{"formula": "Pt₂Al₃", "sg": "P3̄m1", "case": "at 4 GPa", "xc": "DFT (r2SCAN)", "volume [Å³/atom]": 15.6}
{"formula": "InSb", "case": "-2% uniaxial strain along [001]", "xc": "DFT (PBE)", "volume [Å³/atom]": 35.9, "expt.": "unstrained InSb (F-43m): volume = 34.12 Å³/atom (diffraction)"}
{"formula": "cubic perovskite SrCoO3", "sg": "Pm-3m", "xc": "PET-OMat-S (machine-learned potential)", "volume [Å³/atom]": 11.5, "expt.": "volume = 11.23 Å³/atom (diffraction)"}
{"formula": "CoCu₃AgCd₃", "sg": "P4mm", "xc": "DFT (PBE)", "remark": "not the ground state", "volume [Å³/atom]": 15.9}